Q: What does HSE give for SiO2 (space group C2221) (+4.5% uniaxial strain along [001], other dimensions held) (remark: doubtful: the cell's symmetry or starting geometry may have kept it from a lower structure)?
A: The calculated smallest direct gap is 7.423 eV.
In experiments on unstrained SiO2 (P42/mnm), the optical gap is 8.75 eV (single crystal, 290 K, optical absorption threshold).

Task: estimate the DFT-LDA result for Si$_5$C (space group No. 156) (under 4 GPa pressure).
Answer: volume 15.8 Å³/atom

Q: What does DFT-LDA give for TaVRu$_2$ (space group No. 123)?
A: The lowest optical phonon at the zone centre (negative if imaginary) is 101.3 cm⁻¹.

Q: What does PET-OMat-S (machine-learned potential) give for MgZnSeTe (space group No. 9)?
A: The shear modulus (Hill average) is 18.60 GPa, the Young's modulus (Hill average) is 48.83 GPa, the highest zone-centre vibration of the computed cell is 276.1 cm⁻¹, the energy of mixing from Zn2SeTe and Mg2SeTe in the I-42d structure is 8.151 meV/atom, the Poisson's ratio (Hill average) is 0.312 and the longitudinal speed of sound in a polycrystal is 3.972 km/s.

Task: estimate the r2SCAN+D3(BJ) result for Tl$_3$Ga$_3$SeS$_2$Te$_3$ (space group No. 1) (under 3 GPa pressure).
Answer: lowest optical phonon at the zone centre (negative if imaginary) 35.05 cm⁻¹

Q: What does rigid-ion Morse (force field) give for Mg$_3$ZnO$_4$ (space group No. 156) (+1% uniaxial strain parallel to [0001])?
A: The energy relative to the unstrained cell is 0.462 meV/atom and the uniaxial stress, positive in tension is 1.274 GPa.

Q: What does GGA-PBEsol give for NbNi$_2$ (space group No. 63)?
A: The density of states within about 0.2 eV of the Fermi level is 0.717 states/eV per atom, the shear modulus (Hill average) is 63.15 GPa, the Young's modulus (Hill average) is 172.7 GPa, the Poisson's ratio (Hill average) is 0.367, the longitudinal speed of sound in a polycrystal is 5.746 km/s and the transverse speed of sound in a polycrystal is 2.634 km/s.

Q: What does r²SCAN give for Pd$_2$Cu$_3$In$_3$ (space group No. 189) (remark: without LO-TO splitting)?
A: The highest zone-center phonon is 195 cm-1.

Task: estimate the SevenNet-0 (machine-learned potential) result for Pd$_2$InMg (space group No. 225).
Answer: volume 17.2 Å³/atom

Task: estimate the rVV10 result for PtSe$_2$O$_8$ (space group No. 12) (remark: doubtful: it relaxed to a cell whose proportions differ from the given one's by over 8%).
Answer: electron effective mass 1.74 m_e

Q: What does HSE give for BaCdIn$_3$ (space group No. 119) (+2% uniaxial strain parallel to [100])?
A: The volume is 30.0 Å³/atom.

Task: estimate the r²SCAN result for LaSnSiSb (space group Pmmm) (remark: doubtful).
Answer: density of states within about 0.4 eV of the Fermi level 0.551 states/eV per atom

Task: estimate the MACE-MPA-0 (machine-learned potential) result for ZnY3C (space group Pm-3m).
Answer: shear modulus (Hill average) 44.13 GPa, Young's modulus (Hill average) 108.8 GPa, elastic constant C11 129.7 GPa, elastic constant C12 36.62 GPa, elastic constant C44 42.59 GPa and Poisson's ratio (Hill average) 0.232

Task: estimate the GGA-PBEsol result for ZnSeF (space group No. 5).
Answer: volume 20.9 Å³/atom

Task: estimate the GGA-PBEsol result for Pb$_4$Ge$_3$Sn (space group No. 8).
Answer: density of states within about 0.2 eV of the Fermi level 0.485 states/eV per atom

Task: estimate the r²SCAN result for TiAg (space group No. 51) ((010)-plane biaxial strain: -2.4%).
Answer: lattice constant a 4.547 Å, lattice constant b 2.995 Å, lattice constant c 4.949 Å, density 7.675 g/cm³, mean distance to the nearest neighbour 2.830 Å and shortest distance from Ag to its first shell of neighbours 2.830 Å

Task: estimate the PET-OMat-S (machine-learned potential) result for Mg$_2$Cu$_3$In (space group No. 65).
Answer: bulk modulus 75 GPa

Q: What does r²SCAN give for MnPtNi$_2$N (space group No. 123) (remark: doubtful)?
A: The elastic constant C44 is 80.69 GPa, the Poisson's ratio (Hill average) is 0.312, the longitudinal speed of sound in a polycrystal is 5.370 km/s, the transverse speed of sound in a polycrystal is 2.805 km/s and the elastic Debye temperature is 417.0 K.

Task: estimate the HSE12 result for MnCr$_2$S$_4$ (manganese thiochromite) (space group No. 2).
Answer: calculated band gap 2.10 eV

Q: What does r²SCAN give for SrCaPt$_3$Zn (space group No. 160) (under 15 GPa pressure)?
A: The change in volume is -9.736 %.

Q: What does DFT-LDA give for InGaZnO$_4$ (IGZO) (space group No. 160)?
A: The volume is 11.3 Å³/atom.

Q: What does SG4 give for NiZnGe (space group No. 129)?
A: The volume is 13.8 Å³/atom.

Q: What does HSEsol+SOC give for MoO$_2$I$_2$ (space group No. 15) (under 4 GPa pressure)?
A: The calculated band gap is 0.00 eV.

Task: estimate the HSE03 result for Rb$_3$CuI$_2$ (space group No. 71).
Answer: calculated band gap 2.50 eV